## MgSnN2 (R3m)
MACE-MPA-0 (machine-learned potential) results
c44: 46.55 GPa
Poisson's ratio (Hill): 0.309
isotropic aggregate VP: 6.489 km s⁻¹
isotropic aggregate VS: 3.414 km s⁻¹
elastic Debye temperature θD: 464.9 K

## MgZnAl4S8 (F-43m), lattice fixed to that of MgZnAl4Se8
PBEsol results
lowest zone-centre optic mode frequency (negative when imaginary): 97.21 cm^-1

## CdMn3Te4 (P-3m1), uniaxially strained by +3% along [11-20], zero transverse strain
PBE results
remark: not the ground state
net magnetic moment μ: 1.62 μ_B/atom

## L12 FeNi3 (Pm-3m), under uniaxial strain of +1.5% in the [111] direction
MACE-MPA-0 (machine-learned potential) results
volume: 11.3 Å³ per atom
experiment: unstrained FeNi3 (Pm-3m): volume 11.14 Å³/atom (diffraction)

## ordered GaAs0.8Sb0.2 (R3m)
PBE results
formation enthalpy: -0.29 eV per atom

## Ba2TiTaO6 (P4/mmm)
PBE results
formation enthalpy: -3.01 eV per atom

## TiVO4 (P2_1/c), under uniaxial strain of -1.6% in the [100] direction
PBE results
distance from oxygen to the furthest atom in its first coordination sphere: 1.984 angstrom
⟨ε⊥⟩: 0.551 %

## ordered PbGe2.5Si2.5 (P3m1), biaxially strained by +1.6% in the (0001) plane
r2SCAN results
DOS near EF (about ±0.4 eV): 0.072 states/eV per atom
elastic strain energy: 5.540 meV atom⁻¹
avg. in-plane stress (+ = tension): 2.298 GPa